DFT results

Cu2CdGeSeS3 [Cm], Cm order with 67% unlike pairs; HSE06; lattice constant a 7.921 Å; lattice parameter b 7.880 Å; c 6.626 Å; density 4.846 g/cc; ⟨dNN⟩ 2.315 Å
AlGd2Ni7P3 [#119]; PBE+U; lattice constant a 3.899 Å; c 24.00 Å
CGe6Sn3 [#160]; PBEsol; lattice constant a 4.034 Å; c 50.97 Å; density 5.576 g/cc; ⟨dNN⟩ 2.422 Å
CsSe2Sm [#166]; PBEsol; lattice constant a 4.320 Å; c 24.50 Å; density 5.552 g/cc; ⟨dNN⟩ 3.086 Å
Hf3O18Ti3Y4 [#8]; r2SCAN; lattice constant a 16.65 Å; lattice parameter b 5.547 Å; c 9.618 Å; density 6.059 g/cc; ⟨dNN⟩ 2.003 Å; angle between the a and c axes of the conventional cell 125.3 deg
C5H4N2O3S2 [#2], (001) plane strained biaxially by -1.2%; r²SCAN+D3(BJ); lattice constant a 5.705 Å; lattice parameter b 7.262 Å; c 9.069 Å; density 1.981 g/cc; ⟨dNN⟩ 1.232 Å; minimum distance from S to its nearest neighbors 1.734 Å; vs observed: C5H4N2O3S2 (P-1): a = 5.833, b = 7.459, c = 9.197 Å (293 K, X-ray diffraction, on the paper's own axes)
Al2InNSb2 [#8]; r2SCAN; lattice constant a 13.92 Å; lattice parameter b 3.138 Å; c 6.636 Å; density 5.076 g/cc; ⟨dNN⟩ 2.324 Å; angle between the a and c axes of the conventional cell 105.8 deg
C5H11NO5 [#9], at a pressure of 4 GPa; HSE06+D3; lattice constant a 9.037 Å; lattice parameter b 10.02 Å; c 7.628 Å; density 1.754 g/cc; ⟨dNN⟩ 1.096 Å; minimum distance from H to its nearest neighbors 0.982 Å
FeIrNiV [#47], (001) plane strained biaxially by +1%; PBEsol (remark: doubtful); lattice constant a 3.628 Å; lattice parameter b 3.683 Å; c 3.616 Å; density 12.30 g/cc; ⟨dNN⟩ 2.561 Å; minimum distance from V to its nearest neighbors 2.561 Å
Mo5Nb2 [#139], -0.8% [110] uniaxial strain; r2SCAN; lattice constant a 3.180 Å; c 22.43 Å; density 9.746 g/cc; ⟨dNN⟩ 2.731 Å; minimum distance from Nb to its nearest neighbors 2.762 Å; maximum first-shell bond length around niobium 2.806 Å
Cd3S3TeZn [#156], +1% [11-20] uniaxial strain; r2SCAN; lattice constant a 4.175 Å; c 13.81 Å; density 4.956 g/cc; ⟨dNN⟩ 2.508 Å; minimum distance from Te to its nearest neighbors 2.750 Å; maximum first-shell bond length around tellurium 2.817 Å
Bi2Cs2Lu2S [#139]; r2SCAN; lattice constant a 5.179 Å; c 19.84 Å; density 6.652 g/cc; ⟨dNN⟩ 3.074 Å